Simulation summary

- wurtzite AlN in P63mc, +2.4% uniaxial strain along [0001]: GW (G0W0@PBE) calculated lowest direct bandgap 5.628 eV [observed: unstrained AlN (adamantine, P63mc): band gap = 6.2 eV (300 K)]
- ordered Zr0.5Ti0.5O2 in P-4m2, No. 115: GW (G0W0@PBE) calculated lowest direct bandgap 3.903 eV [observed: Zr0.5Ti0.5O2 (alloy, Pbcn): band gap = 3.65 eV (diffuse reflectance at room temperature)]
- GaInSSe in P3m1, No. 156: PBE+D3(BJ) calculated lowest direct bandgap 0.769 eV
- NbCl2Br2 in Cm, No. 8, under an applied pressure of 3 GPa: GGA-PBE calculated lowest direct bandgap 0.832 eV
- Te6O11Br2 in Cmcm: r²SCAN calculated lowest direct bandgap 3.031 eV
- Mg3SeTe2 in Imm2, No. 44, under biaxial strain of +0.75% in the (010) plane: LAK calculated lowest direct bandgap 2.988 eV
- MoWSTe3 in Imm2, No. 44: rev-vdW-DF2 calculated lowest direct bandgap 0.385 eV
- ordered InP0.6As0.4 in R3m, No. 160: r²SCAN calculated lowest direct bandgap 0.362 eV [observed: InP0.6As0.4 (alloy, F-43m): band gap = 0.93 eV (film, 4 K, photoluminescence)]